Calculated properties

| Formula | Space group | System | Theory | Result | experiment |
|---|---|---|---|---|---|
| monoclinic ordered GaSe0.25S0.75 | Cm | - | r2SCAN+D3(BJ) | theoretical E_gap 1.9 eV | - |
| rhombohedral Al2NP(11-20) | R3m | 3.4 Å film | DFT (PBE) | E_surf 0.4 J m⁻² | - |
| hexagonal ordered In0.25Ga0.75N | P6_3mc | neutral interstitial nitrogen, 48-atom cell | r2SCAN+rVV10 | theoretical largest spacing between adjacent energy levels near the Fermi level 0.653 eV; theoretical highest occupied to lowest unoccupied eigenvalue gap 0.516 eV | In0.25Ga0.75N (alloy, wurtzite, P63mc): band gap 2.71 eV (film, spectroscopic ellipsometry) |
| GeSSe | - | sheet | DFT (PBEsol) | a 3.479 Å; mean nearest-neighbour distance 2.464 Å; vertical distance between the top and bottom atoms 2.904 Å; mean Ge–neighbor distance (6 nearest neighbors) 2.479 Å | - |
| Sb | - | (0001) film, about 15 Å thick, with Bi for the outermost Sb | DFT (PBE) | work function 3.7 eV | - |
| AlB2-type magnesium diboride | P6/mmm | iron on the magnesium site, 1 in 8 | DFT (PBE) | substitution energy E_sub 0.2 eV | - |
| rhombohedral ScGaAl2O6 | R3 | neutral oxygen vacancy defect (site 1 of 2), 40-atom cell, from the pure elements | r2SCAN meta-GGA | energy of formation 6.9 eV | - |
| monoclinic hafnium(IV) oxide(010) | - | 10.3 Å film | SevenNet-0 (machine-learned potential) | E_surf 2.3 J m⁻² | - |